Simulation summary

Experiment gives MgY (Pm-3m) a shear modulus of 26.8 GPa (Voigt average from measured stiffnesses), a C11 of 53.3 GPa and a C12 of 36.4 GPa. With SCAN, we obtain for CsCl-type MgY an orientation-averaged shear modulus G of 25.6 GPa, an isotropic Young's modulus of 64.4 GPa, an isotropic Poisson ratio ν of 0.261, a c$_{11}$ of 59.8 GPa, a c$_{12}$ of 37.6 GPa and a c$_{13}$ of 37.6 GPa.

Calculations on Cd2EuP2 (P-3m1) with r²SCAN yield a spin moment per Eu atom of 6.83 μB.

In the lab, GaAs (F-43m) shows a zone-centre TO phonon of 269 cm⁻¹ (zincblende, 300 K, high-resistivity, oscillator fit to infrared data). With rev-vdW-DF2, we obtain for zinc-blende GaAs (F$\bar{4}$3m) a zone-centre transverse optical phonon frequency of 255 cm-1.

As measured, NbKO3 (P4mm) has a volume of 12.98 Å³/atom (diffraction). With LAK, we obtain for cubic perovskite NbKO$_{3}$ a mean atomic volume of 13.0 Å3/atom.

Measurements on BaV2O8Se (Pnma) find a band gap of 2.13 eV (powder, UV-vis diffuse reflectance). Calculations on orthorhombic BaV$_{2}$O$_{8}$Se (Pnma) with GGA-PBE yield a calculated electronic band gap of 1.85 eV.

In the lab, Co (P63/mmc) shows a volume of 11.07 Å³/atom (diffraction). With revPBE+D3, we obtain for hcp Co (P6$_{3}$/mmc) a mean atomic volume of 10.4 Å3/atom.

Measurements on BaSe (Fm-3m) find a highest zone-centre phonon of 100 cm⁻¹ (infrared reflection TO mode). With r2SCAN-L, we obtain for rock-salt BaSe (Fm$\bar{3}$m) (remark: without LO-TO splitting) an ω$_{max}$(Γ) of 107 cm-1.

Experimentally, BAs (F-43m) has a highest zone-centre phonon of 698 cm⁻¹ (zinc blende, single crystal, 294 K, Raman spectroscopy). Calculations on cubic BAs with PBEsol, harmonic, on the crystal relaxed again in that (remark: without LO-TO splitting) yield an ω$_{max}$(Γ) of 690 cm-1.